Calculated properties

orthorhombic copper germanium selenide, -1.5% (001) biaxial strain by r2SCAN → cell volume per atom 21.3 Å3/atom; vs measured: unstrained Cu2GeSe3 (Cc): volume 21.48 Å³/atom (293 K, diffraction)
PbTiO2S in #38 by SevenNet-l3i5 (machine-learned potential) → formation energy from the elements -1.76 eV atom⁻¹
PbSnO3 in Cmcm by HSE06 → calculated bandgap 2.99 eV; vs measured: PbSnO3 (Fd-3m): band gap 2.8 eV (powder, UV-vis diffuse reflectance)
InGaAlP3 in #8 by PBE → cell volume per atom 22.5 Å3/atom
SnMoS4 in #8 by optB88-vdW → formation energy from the elements -0.48 eV atom⁻¹
fluorite silicon dioxide by PW91 → calculated bandgap 1.85 eV; vs measured: SiO2 (amorphous, fused silica): band gap 9.0 eV (298 K)
Pt2Al3 in #164, -2.4% (0001) biaxial strain by PBEsol (remark: without LO-TO splitting) → maximum zone-center phonon frequency (no LO-TO splitting) 365 cm^-1
ordered ZnS0.5Se0.5 in #115 by r2SCAN+D3(BJ)-ATM → Voigt–Reuss–Hill shear modulus 32.76 GPa, VRH Young's modulus 85.60 GPa, elastic tensor component C11 126.6 GPa, elastic tensor component C12 34.38 GPa, elastic tensor component C13 60.32 GPa
SrBi2Ta2O9 in I4/mmm, -1% biaxial strain in the (001) plane by PET-OMAD-S (machine-learned potential) → cell volume per atom 13.2 Å3/atom; vs measured: unstrained SrBi2Ta2O9 (I4/mmm): volume 13.85 Å³/atom (diffraction)
L10 FeNi, -1% (001) biaxial strain by PBEsol (remark: without LO-TO splitting) → maximum zone-center phonon frequency (no LO-TO splitting) 301 cm^-1
ordered Ta0.5Nb0.5Co2 in #164 by PW91 → net spin moment 0.27 Bohr magnetons per atom
Hf3ZrSe8, sheet, +0.75% biaxial strain in its plane by r2SCAN → calculated smallest valence-to-conduction band gap at the same k-point 1.053 eV
Al2Cu in #139, at p = 3 GPa by SevenNet-l3i5 (machine-learned potential) → cell volume per atom 14.1 Å3/atom; vs measured: Al2Cu (I4/mcm) at ambient pressure: volume 14.96 Å³/atom (diffraction)
MgSc7 in #187, -1.2% (0001) biaxial strain by PET-OMat-S (machine-learned potential) → E_strain 2.173 meV per atom, average in-plane stress (tensile positive) -1.211 GPa
VSe2 (vanadium diselenide), isolated sheet, at the lattice parameters of NbSe2 by PBE → ionization energy 5.62 eV
ordered Ga0.5Al0.5N in #156, applied [11-20]–[1-100] shear of +6.75% by PBE0@PBE → calculated bandgap 4.78 eV
TiNbN2 in #123, under uniaxial strain of +1.6% in the [001] direction, other dimensions fixed by SCAN → E_strain 4.622 meV per atom, applied uniaxial stress (σ > 0 for tension) 8.961 GPa
ordered PtGe0.25Si0.75 in #31, +3.6% (010) biaxial strain by SevenNet-l3i5 (machine-learned potential) → cell volume per atom 16.2 Å3/atom
CdSnPAs in #160 by LAK → DOS near EF (about ±0.2 eV) 0.158 states/eV per atom, mean magnitude of the group velocity on the Fermi surface 3.303 10⁵ m/s
ZnTiO3 in Pm-3m by r2SCAN (remark: doubtful) → DOS near EF (about ±0.2 eV) 0.033 states/eV per atom
SrCuOS in Pm, -3% uniaxial strain along [100], other dimensions held by LDA → average nearest-neighbor distance 2.094 Å, shortest bond length from S to its first coordination sphere 2.133 Å, longest center-to-vertex distance in the S coordination polyhedron 2.560 Å
laurionite (HPbOCl) by HSE06@PBE → calculated smallest valence-to-conduction band gap at the same k-point 4.442 eV
ordered CuIn0.5Ga0.5O2 in #164, +1.5% uniaxial strain parallel to [0001] by PBEsol (remark: without LO-TO splitting) → maximum zone-center phonon frequency (no LO-TO splitting) 700 cm^-1
ZnZrO3 (zinc zirconate) in #161 by SevenNet-l3i5 (machine-learned potential) → elastic tensor component C44 53.80 GPa, Poisson's ratio (Hill) 0.323, polycrystalline longitudinal elastic wave velocity vl 6.325 km s⁻¹, speed of sound (shear waves, polycrystal) 3.236 km s⁻¹, θD from elastic constants 469.0 K
TaMo3S6Se2 in #6, +1% (001) biaxial strain by PBE+D3(BJ) (remark: doubtful) → DOS near EF (about ±0.4 eV) 0.249 states/eV per atom
Ga4AlP5 in R3m by GFN1-xTB (tight binding) (remark: without LO-TO splitting) → maximum zone-center phonon frequency (no LO-TO splitting) 390 cm^-1
Hg2AsI in #166 by PET-MAD-S 1.6 (machine-learned potential) (remark: without LO-TO splitting) → maximum zone-center phonon frequency (no LO-TO splitting) 114 cm^-1
half-Heusler ScPdSb in #216 by LDA → harmonic average of the effective mass of holes over crystal directions 0.322 m₀, Voigt–Reuss–Hill shear modulus 53.53 GPa, VRH Young's modulus 139.8 GPa, elastic tensor component C11 176.1 GPa, elastic tensor component C12 91.85 GPa
ordered Hf0.25Zr0.75O2 in #38, -2% (001) biaxial strain by HSE06@PBE → calculated bandgap 6.34 eV
ordered Sc0.25Al0.75N in #221 by PBE → lowest zone-centre optic mode frequency (negative when imaginary) 249.5 cm^-1, average electronic part of the relative permittivity 6.607, orientationally averaged refractive index in the long-wavelength limit 2.571, birefringence Δn (ne − no) 0.000
β-silicon nitride, starting from the P63/m structure by r2SCAN → calculated smallest valence-to-conduction band gap at the same k-point 5.188 eV; vs measured: Si3N4 (c (cubic), Fd-3m): band gap 4.8 eV
MnZnO2 in P3m1, +3% biaxial strain in the (0001) plane by SevenNet-l3i5 (machine-learned potential) → E_strain 8.955 meV per atom, average in-plane stress (tensile positive) 3.505 GPa